Calculated properties

According to r2SCAN, MgRu [P4/nmm] has a V/N of 16.5 Å³/atom. At the r2SCAN+rVV10 level, CuPtS2 [P-4m2] shows a V/N of 17.7 Å³/atom. At the r2SCAN+U+rVV10 level, Bi2FePdO6 [Pc] shows a V/N of 12.8 Å³/atom. At the r2SCAN level, InMo2N3 [R3m] shows a V/N of 11.9 Å³/atom. At the r2SCAN level, Ba2SnGeO6 [Fm-3m] shows a V/N of 13.0 Å³/atom. At the r2SCAN level, CaCdSe2 [P3m1] shows a V/N of 28.0 Å³/atom. As measured, Au2S (Pn-3m) has a volume of 21.09 Å³/atom (diffraction). At the r2SCAN+rVV10 level, aurous sulfide [P4/nmm] (without spin polarization) shows a V/N of 22.5 Å³/atom. According to r2SCAN, Cu2RuO3 [C2/m] has a V/N of 11.4 Å³/atom. According to r2SCAN, ZrRh2Pt5Al4 [I4/mmm] has a V/N of 14.6 Å³/atom. At the r2SCAN level, CaMgRh2O5 [Cmcm] shows a V/N of 10.6 Å³/atom. According to r2SCAN, Ba3Y2P4 [P2_1/m] has a V/N of 30.1 Å³/atom. In experiments on ZrO2 (P21/c), the volume is 11.74 Å³/atom (diffraction). At the r2SCAN level, zirconium oxide [C2/m] shows a V/N of 14.8 Å³/atom. According to HSE06, Sr2RuO5 [C2/c] has a V/N of 13.3 Å³/atom. According to PBEsol, Ba9Nb5Mo7O36 [C2] has a V/N of 13.4 Å³/atom. According to r2SCAN+rVV10, Ta3SiBi2 [C2/m] has a V/N of 21.7 Å³/atom. At the r2SCAN+U+rVV10 level, YBiCoO6 [P-1] shows a V/N of 12.7 Å³/atom. According to r2SCAN+rVV10, Ba2SiAs4 [I-42d] has a V/N of 28.6 Å³/atom. At the r2SCAN+rVV10 level, AgGa4P3Se2 [R-3m] shows a V/N of 21.1 Å³/atom. At the HSE06 level, YbBeF4 [Pnna] shows a V/N of 12.3 Å³/atom. According to r2SCANh, NaLiS [P4/nmm] has a V/N of 17.4 Å³/atom. At the r2SCAN level, Zn3MoO6 [C2] shows a V/N of 11.5 Å³/atom. At the PBEsol level, PrPtPb [F-43m] shows a V/N of 26.5 Å³/atom. According to r2SCAN, CaNb6Ga [Pm-3] has a V/N of 18.6 Å³/atom. At the r2SCAN level, LiMnPt [P4/mmm] shows a V/N of 14.4 Å³/atom. At the r2SCAN+rVV10 level, Sr2SnC3 [C2/m] shows a V/N of 22.7 Å³/atom. At the r2SCAN level, Ba2MoSnAs4 [Pnnm] shows a V/N of 32.6 Å³/atom. When NiSe (P63/mmc) is measured, the volume is 15.55 Å³/atom (diffraction). At the r2SCAN+rVV10 level, nickel(II) selenide [Cmc2_1] shows a V/N of 16.1 Å³/atom. According to r2SCAN+rVV10, VCu3P2 [P4_2/mcm] has a V/N of 13.7 Å³/atom. At the r2SCAN level, Ba3IrO5 [C2/m] shows a V/N of 17.8 Å³/atom. At the r2SCAN level, Ru2IrO6 [P4_2/mnm] shows a V/N of 10.5 Å³/atom. At the r2SCAN level, bismuth zirconate [Fd-3m] shows a V/N of 14.0 Å³/atom. At the r2SCAN level, WB6 [Pmmm] shows a V/N of 8.1 Å³/atom.